compound	space group	case	measured	functional	volume [Å³/atom]
TiNiTeO6	#163	-	-	r2SCAN+U	11
In31GdO48	#1	-	-	r2SCAN	13
Sc4Ca3O9	#146	-	-	r2SCAN	13
TiBBi	#65	-	-	r2SCAN	19
Mg2RhGe	P63/mmc	-	-	LDA	17
AlTl2Cl9	#20	-	-	r2SCAN	32
IrMgAc3	#160	-	-	PBEsol	32
ordered Na0.5Li2.5Co4Al5	#99	-	-	PBEsol	14
InPdTh	#189	-	-	r2SCAN	23
Pa2Ba2O7	#227	-	-	r2SCAN+rVV10	18
Li12CuZn16Sb4S32	P2	no spin	-	r2SCAN	20
Co2MoTiSi2	#31	-	-	r2SCAN+rVV10	12
Ni8SiSe15	#8	-	-	r2SCAN	18
BiTe	#12	-	BiTe (P-3m1): volume = 33.94 Å³/atom (diffraction)	r2SCAN	36
FeSe2	Pa-3	-	FeSe2 (Pnnm): volume = 16.51 Å³/atom (148 K, diffraction)	r2SCAN+rVV10	16
BaSiBO4F	Cc	-	-	r2SCAN	12
In2S	#166	-	-	r2SCAN+rVV10	25
Mg4Ti15ReN20	P2/m	-	-	r2SCAN	10
WTi5Pb18O36	#8	-	-	r2SCAN+rVV10	16
La3O3(O2)2	C2/m	-	-	r2SCAN	16
Bi7Na3K3Te14	#148	-	-	r2SCAN+rVV10	35
Zn2PbAg3O6	#12	-	-	r2SCAN	14
AgInTe2	I-42d	-	volume = 33.02 Å³/atom (diffraction)	r2SCAN+rVV10	33
In3Cu3Pd4Ni2	#123	-	-	r2SCAN	15
Zn23Sr11Tl2O36	#6	-	-	HSE06	13
Cu5MnSe4	Imma	-	-	r2SCAN	18
RuCu2SiSe4	#121	-	-	HSE06	22
TaPO5	#115	-	TaPO5 (P21/c): volume = 14.08 Å³/atom (diffraction)	r2SCAN	14
PbInTlHf4B2N	#160	-	-	r2SCAN	17
Ca15PoS14	Immm	-	-	r2SCANh	24
Ba2PdH4	P21/m	-	-	r2SCAN+rVV10	17
Sn2Sr3Se2S3	#166	-	-	r2SCAN	28